At the GGA-PBEsol level, Lu substituting for Pu in PuTe (space group Fm-3m) (1-in-16 replacement) shows a D(E) averaged from about 0.4 eV below to about 0.4 eV above E_F of 3.233 states/eV per atom, a spin polarization P close to the Fermi level of 92.03 %, a net μ_spin per cell of 87.67 Bohr magnetons and a maximum local spin moment of 5.259 Bohr magnetons.

According to r2SCAN+rVV10, Mn substituting for Ni in Zn3Ni2IrZr3 (space group P-62m) (1-in-6 replacement) has a D(E) averaged from about 0.4 eV below to about 0.4 eV above E_F of 0.700 states/eV per atom.

At the optB88-vdW level, AuAgCs2Br2Cl4 (space group Fmmm) shows a mean atomic volume of 30 Å³/atom.

According to MACE-MPA-0 (machine-learned potential), La2YScO6 (space group R3) has a mean atomic volume of 15 Å³/atom.

According to SOGGA, Zn4Cu3Ru (space group P4/mmm) has a D(E) averaged from about 0.4 eV below to about 0.4 eV above E_F of 0.377 states/eV per atom.

At the r²SCAN level, Re substituting for W in cubic WO3 (1-in-8 replacement) shows a unit cell dimension a of 3.790 Å, a mean dopant-site bond length (CN = 6) of 1.864 Å and an atomic volume change ΔΩ/Ω_0 of -0.488 %.

According to TM, a neutral O interstitial in VTiTaC3 (space group P3m1) (24-atom cell, from the pure elements) (remark: doubtful: it includes the strain energy of another functional's geometry) has an E_f of 2.7 eV.

According to sX-LDA, a sheet of PtS2 (space group P63mc) (2 layers) has an absorptance of the freestanding film at 589 nm of 9.207 % and an absorptance of the freestanding film at 193 nm of 7.190 %.

At the GGA-PBEsol level, the (110) face of AlMn (space group Pm-3m) (18.5 Å slab) shows a D(E) averaged from about 0.2 eV below to about 0.2 eV above E_F of 0.898 states/eV per atom, a spin polarization P close to the Fermi level of -65.87 % and a maximum local spin moment of 2.624 Bohr magnetons.

According to r²SCAN, RuZr3Hf3S (space group P1) has a crystal density of 9.508 g/cm³, an average nearest-neighbor distance of 2.492 Å, a unit cell dimension a of 5.207 Å, a b-axis lattice constant of 5.884 Å, a c-axis length of 5.887 Å and an avg. NN distance (Zr) of 2.447 Å.

At the BEEF-vdW level, InAu4Sr (space group F-43m) shows an isotropic Poisson ratio (VRH) of 0.398.

According to r²SCAN, ZnMg2K3As3O12 (space group C2) has an effective mass of electrons of 0.51 m₀.

At the r²SCAN level, ordered Rb2Se0.5Te0.5 (space group R-3m) shows a mean atomic volume of 48 Å³/atom.

At the r2SCAN+rVV10 level, a neutral vacancy on the Ni sublattice (site 2 of 2) in In3Ag3Ni4 (space group P-3m1) (30-atom cell, chemical potentials of the pure elements) shows an E_f of 0.0 eV.

At the r²SCAN level, Pt2Si3 (space group P6_3/mmc) shows a unit cell dimension a of 3.910 Å and a c-axis length of 12.01 Å. When Pt2Si3 (P63/mmc) is measured, a = 3.841, c = 11.924 Å (film, X-ray diffraction).

According to WC, the (100) face of In3Ag7 (space group C2/m) (14.6 Å slab) (remark: doubtful) has a D(E) averaged from about 0.2 eV below to about 0.2 eV above E_F of 0.352 states/eV per atom.